Calculated properties

1. Ti4LiAg (P4/mmm): PBEsol (remark: without LO-TO splitting) highest zone-center phonon frequency 323 cm-1
2. ZrVS3Se (P3m1): rVV10 (remark: without LO-TO splitting) highest zone-center phonon frequency 350 cm-1
3. BaPdAsO6 (P312): SevenNet-0 (machine-learned potential) (remark: without LO-TO splitting) highest zone-center phonon frequency 609 cm-1
4. Mg5Co (P4/mmm): PBEsol (remark: without LO-TO splitting) highest zone-center phonon frequency 314 cm-1
5. tetragonal Ru2Ge3, +3% biaxial strain in the (001) plane, other dimensions held: r2SCAN (remark: without LO-TO splitting) highest zone-center phonon frequency 295 cm-1
6. TiPtAl5 (P4/mmm): PBEsol (remark: without LO-TO splitting) highest zone-center phonon frequency 347 cm-1
7. HfTiAu2 (P4mm), at 5 GPa: PET-OMat-S (machine-learned potential) (remark: without LO-TO splitting) highest zone-center phonon frequency 255 cm-1
8. ScZrRuCo (P4mm): optPBE-vdW (remark: without LO-TO splitting) highest zone-center phonon frequency 296 cm-1
9. Pd2CuIn (P4/mmm): PBEsol (remark: without LO-TO splitting) highest zone-center phonon frequency 212 cm-1
10. MgHgSi2As4 (I-4): r2SCAN (remark: without LO-TO splitting) highest zone-center phonon frequency 388 cm-1
11. LaAg2Al2 (I4/mmm), +3% uniaxial strain along [110], other dimensions held: PBEsol (remark: without LO-TO splitting) highest zone-center phonon frequency 328 cm-1
12. CdZn4Se5 (I-4m2): PET-MAD-S 1.6 (machine-learned potential) (remark: without LO-TO splitting) highest zone-center phonon frequency 234 cm-1
13. Al5As4Sb (I-4m2), +0.5% uniaxial strain along [001]: PBEsol (remark: without LO-TO splitting) highest zone-center phonon frequency 374 cm-1
14. Rb3NbSeTe3 (R3m), -2.4% biaxial strain in the (0001) plane: PBEsol (remark: without LO-TO splitting) highest zone-center phonon frequency 314 cm-1
15. yttrium orthoniobate (P2/c), +1.2% uniaxial strain along [100]: HISS (remark: without LO-TO splitting) highest zone-center phonon frequency 843 cm-1; vs experimental value: unstrained YNbO4 (M fergusonite (monoclinic), C2/c): highest zone-centre phonon 832 cm⁻¹ (Raman-active modes only, Raman spectroscopy)
16. copper monoxide (P42/mmc): optB88-vdW (remark: without LO-TO splitting) highest zone-center phonon frequency 528 cm-1; vs experimental value: CuO (monoclinic tenorite, C2/c): highest zone-centre phonon 633.5 cm⁻¹ (powder, in situ Raman)
17. Ir4PdAuZn6 (I4/mmm), -1% uniaxial strain along [001]: r2SCAN (remark: without LO-TO splitting) highest zone-center phonon frequency 237 cm-1
18. EuAg2Zn2 (I4/mmm): SevenNet-l3i5 (machine-learned potential) (remark: without LO-TO splitting) highest zone-center phonon frequency 175 cm-1
19. chalcopyrite copper indium ditelluride: PET-OMAD-S (machine-learned potential) (remark: without LO-TO splitting) highest zone-center phonon frequency 182 cm-1
20. CoNiZn2 (P4/mmm): PBEsol (remark: without LO-TO splitting) highest zone-center phonon frequency 292 cm-1
21. rutile niobium(IV) oxide, on the lattice of MoO2: HSE06 (remark: without LO-TO splitting) highest zone-center phonon frequency 612 cm-1
22. BeCd2S3 (P3m1): r2SCAN (remark: without LO-TO splitting) highest zone-center phonon frequency 638 cm-1
23. strontium aluminosilicate (P-3): HSE06 (remark: without LO-TO splitting) highest zone-center phonon frequency 1186 cm-1
24. RbNa2H3 (Immm), -0.75% uniaxial strain along [001]: PET-MAD-S 1.6 (machine-learned potential) (remark: without LO-TO splitting) highest zone-center phonon frequency 908 cm-1